Computed values

CaMn₄Al₆Si₂ (space group Immm, no. 71) by r2SCAN meta-GGA => shear modulus 72 GPa, elastic modulus (E) 168 GPa
Nd₂PdPb (space group I4/mmm, no. 139) by r2SCAN meta-GGA => E_f -0.68 eV/atom
alpha-NaFeO2-type SrHfN₂ by HSE06 with spin-orbit coupling => minimum direct gap minus fundamental gap from HSE06 with spin-orbit coupling 0.65 eV, HSE06 band gap reduction due to spin-orbit coupling 0.06 eV
Si₃P₂H₆ (space group I2₁3, no. 199) by DD-r2SCANH => calculated bandgap energy 6.58 eV
Ba₂CrS₄ (space group Pnma, no. 62) by r2SCAN meta-GGA (remark: the magnetic order is undecided) => net magnetic moment μ 0.29 μB per atom
Ca₄VO₅ (space group R3̄m, no. 166) by r2SCAN meta-GGA => volume 12.8 Å³ per atom
pyrite-type platinum diantimonide, no spin by r2SCAN+rVV10 => E_f -0.53 eV/atom; vs measured: PtSb2 (Pa-3): formation enthalpy -161 kJ/mol (at 298 K, by direct synthesis calorimetry)
Zn₂GeN₂ (space group P2₁, no. 4) by r2SCAN meta-GGA => volume 12.2 Å³ per atom
ReN (space group P63/mmc) by r2SCAN meta-GGA => shear modulus 207 GPa, elastic modulus (E) 529 GPa
Hf₃Pd₄P₄ (space group Pm, no. 6) by r2SCAN meta-GGA => volume 16.6 Å³ per atom
Bi2ZnZrO6 (space group P21/c) by r2SCAN+rVV10 => E_f -2.08 eV/atom
Y12Fe2Ni2CuPb (space group Immm) by r2SCAN meta-GGA => highest magnetic moment on any atom 2.08 μ_B, saturation magnetization 0.00 T, absolute DOS spin polarization at EF 0.00 %, min(E_non-FM) − EFM -15 meV per magnetic atom